Calculated properties

crystal	space group	system	method	computed minimum direct band gap [eV]	measured
ordered Na0.75Li0.25S	No. 156	under biaxial strain of -1% in the (0001) plane	r²SCAN0	3.253	-
ordered SrHf0.5Zr0.5O3	No. 123	-	PBE	3.561	-
SnGe4SiN8	R3m	-	PBEsol	1.932	-
Mg2SiSe6S	-	sheet	HSE06	2.048	-
HfPbO3	No. 99	-	HSE06	3.714	HfPbO3 (perovskite, Pbam): band gap = 3.4 eV (optical measurement)
Na5H7Se4O18	No. 2	under biaxial strain of +2.4% in the (010) plane	HSE06@PBE	5.656	-
CdMgPI	No. 156	-	HSE06	1.172	-
ordered PbZr0.5Ti0.5O3	No. 99	[001] axis strained uniaxially by -2%	HSE03	3.917	-
ZrGeO4	No. 65	-	HSE06	2.924	-
Al2NP	No. 156	4.5 GPa	HSEsol	0.200	-
Sc3AlO6	R3	-	HSEsol	6.275	-
cubic TiO2	No. 225	-	GW (G0W0 from LDA)	2.952	TiO2 (anatase, I41/amd): smallest direct gap = 3.5 eV